Zr3Ta6C8 (space group P-31m) | r²SCAN | V/N 12 Å³/atom
HfPbBi (space group Fddd) | r²SCAN | V/N 27 Å³/atom
LaFe2Ge2 (space group I4/mmm) | r²SCAN | V/N 18 Å³/atom
half-Heusler YPdSb | r2SCAN+rVV10 | V/N 23 Å³/atom
gadolinium hafnium niobium oxide GdHf6NbO16 (space group P1) | r²SCAN | V/N 12 Å³/atom
Ba5Ta4O15 (space group P63mc) | HSE | V/N 15 Å³/atom [observed: Ba5Ta4O15 (P-3m1): volume = 14.23 Å³/atom (diffraction)]
NbCuSi (space group P-62m) | r²SCAN | V/N 14 Å³/atom
cobalt aluminum antimonide Co2AlSb (space group P4/mmm) | r²SCAN | V/N 17 Å³/atom
scandium mercury boride Sc7Hg4B12 (space group P-3m1) | r²SCAN | V/N 13 Å³/atom
Sn2GeS3 (space group Pnma) | HSEsol | V/N 22 Å³/atom
MnTi2O5 (space group Cmcm) | r²SCAN | V/N 12 Å³/atom
silver gallium germanide Ag6GaGe (space group P-6m2) | r²SCAN | V/N 17 Å³/atom
lithium gallium sulfide LiGaS2 (space group Pna2_1) | r²SCAN | V/N 20 Å³/atom [observed: volume = 20.01 Å³/atom (diffraction)]
titanium tantalum rhenium nitride Ti2TaRe5N12 (space group Amm2) | r²SCAN | V/N 11 Å³/atom
Li3PSe4 (space group Pmn2_1) | r²SCAN | V/N 23 Å³/atom
Ag2ZnSiSe4 (space group Pc) | r2SCAN+rVV10 | V/N 24 Å³/atom